Computed values

formula & symmetry & system & theory & remark & result & lab value \\
\hline
ilmenite-type zinc metatitanate & #148 & - & HSE & - & heat of formation -2.53 eV atom⁻¹ & formation enthalpy = -309.1 kcal/mol (298 K) \\
trigonal CaAl₂Ge₂ & #164 & - & GGA-PBE & - & heat of formation -0.39 eV atom⁻¹ & - \\
rhombohedral BaCu₄As₂ & #166 & - & r²SCAN & - & heat of formation -0.40 eV atom⁻¹ & - \\
monoclinic Na₇Lu₈PdS₁₆ & #8 & - & r²SCAN & - & magnetic moment 0.00 μB/atom & - \\
hexagonal TmCuSi & #187 & spin-restricted & r²SCAN & - & mass density 8.03 g/cm3; electronic density of states at the Fermi level N(EF) 0.496 per eV per atom & - \\
cubic Cs₂NaBiCl₆ (caesium sodium bismuth chloride) & #225 & (110) surface & vdW-DF3-opt2 & - & ionization potential 6.64 eV & - \\
TON-type SiO2 with 4 CF2 bridges & - & - & our DFT code (PBE-D4) & - & bulk modulus under uniform strain 27.3 GPa; refractive index 1.492; ε(0) 3.79 & - \\
monoclinic ordered GeSe₀.₅S₀.₅ & #11 & (100) surface & band alignment in G0W0 (on r2SCAN's bands) & - & IP (G0W0) 5.52 eV; EA (G0W0) 3.79 eV & GeSe0.5S0.5 (alloy, Pnma): ionisation energy = 5.6 eV (XPS) \\
orthorhombic RhGeTe & #61 & - & r2SCAN+rVV10 & - & magnetic moment 0.00 μB/atom & - \\
rhombohedral YAlO₃ (yttrium monoaluminate) & #167 & - & BEEF-vdW & - & mass density 5.22 g/cm3 & YAlO3 (orthorhombic perovskite, Pnma): density = 5.35 g/cm³ \\
monoclinic CoRh₃O₆ & #4 & - & r²SCAN & - & calculated Eg^dir 0.87 eV & - \\
tetragonal BaZrN₂ & #129 & - & r2SCAN+rVV10 & - & mass density 5.89 g/cm3; cohesive energy per atom 6.05 eV atom⁻¹ & - \\
orthorhombic InOBr (indium oxide bromide) & #59 & - & HSE06+D3 & - & magnetic moment 0.00 μB/atom & - \\
trigonal Ba₅Ta₂Nb₂O₁₅ & #164 & ion: Cu, by: interstitial, directions: 1 & r2SCAN (on a learned potential's structures, which DFT didn't relax again where its forces were small, with any size correction from that potential's own relaxations) & - & migration energy of interstitial copper 1.52 eV & - \\
gate stack of 2 nm HfO₂ on 1.3 nm SiO₂ with isolated Sn dopants in the HfO₂ & - & - & HSE06 trap levels in multiphonon rate equations with Poisson's equation & - & base-10 logarithm of the threshold voltage drift in millivolts -0.815 & - \\
rhombohedral RuSi₅₁ & #146 & - & r²SCAN & - & mean atomic volume 20.1 Å³/atom & - \\
DyCo3B2 & P6/mmm & - & r²SCAN & - & mean atomic volume 10.7 Å³/atom & volume = 11.02 Å³/atom (diffraction) \\
rhombohedral Mg₃Ga₂S₆ & #146 & - & HSE & - & calculated bandgap energy 3.25 eV & - \\
orthorhombic K₃WP₃ & #64 & - & r2SCAN+rVV10 & - & mean atomic volume 29.4 Å³/atom & - \\
orthorhombic YPdGa & #62 & - & r²SCAN & - & magnetic moment 0.00 μB/atom & - \\
monoclinic ThTe₃ (thorium tritelluride) & #11 & - & HSE & - & calculated Eg^dir 1.11 eV & - \\
hexagonal KSiBO₄ & #174 & - & HSE & - & calculated bandgap energy 7.00 eV & - \\
tetragonal HoNi₂P₂ & #139 & - & r²SCAN & - & mean atomic volume 13.8 Å³/atom & volume = 13.83 Å³/atom (diffraction) \\
GaN: GaN with 2 C added and 1 N removed, structure 46fb1d & - & - & our DFT code (PBEsol) & - & ΔE vs. initial structure -0.46 eV & - \\
ScGaS3 & P-3m1 & - & r2SCAN+rVV10 & - & magnetic moment 0.00 μB/atom & - \\
AlIn₃Sb₄ under +1.15% strain & - & - & HSE with spin-orbit coupling, exact exchange interpolated by composition & - & lowest indirect valley (X or L) energy above the direct valley 0.401 eV & - \\
C in Si(001) under +2.4% strain exposed to As at Δμ_As = −0.38 eV & - & - & our DFT code (r2SCAN) & - & surface free energy γs 0.886 J/m²; chemical potential Δμ at clearing -0.921 eV; average surface stress f 2.00 N/m; margin to a phase boundary 0.50 eV & - \\
orthorhombic silver indium disulfide & - & - & HSE & - & calculated Eg^dir 1.61 eV & band gap = 1.98 eV (300 K, polarized electroreflectance) \\
Au in Al at 225 °C and +0.6 GPa & - & - & PBEsol barriers and modes in the five-frequency model & positive pressure is hydrostatic tension & log₁₀[D_solute/(cm² s⁻¹)] -13.87 & - \\
zinc-doped GaAs with a dopant concentration of 10^18.3 cm⁻³, annealed at 475 °C after growth at 475 °C, an anion share of 0.7 and a hydrogen partial pressure of 10^−1 bar & - & - & VASP (PBEsol with hybrid band edges) & - & log10 of the hole concentration in cm⁻³ 18.30; acceptor level EA 0.0223 eV; base-10 logarithm of the compensating charge per cubic centimeter 13.91; supersaturation Δμ -0.330 eV & - \\
rhombohedral TlGaF₆ & #148 & - & r²SCAN & - & heat of formation -2.44 eV atom⁻¹ & - \\
orthorhombic NaSnF₃ (sodium tin trifluoride) & #62 & - & r²SCAN & - & mean atomic volume 15.5 Å³/atom & - \\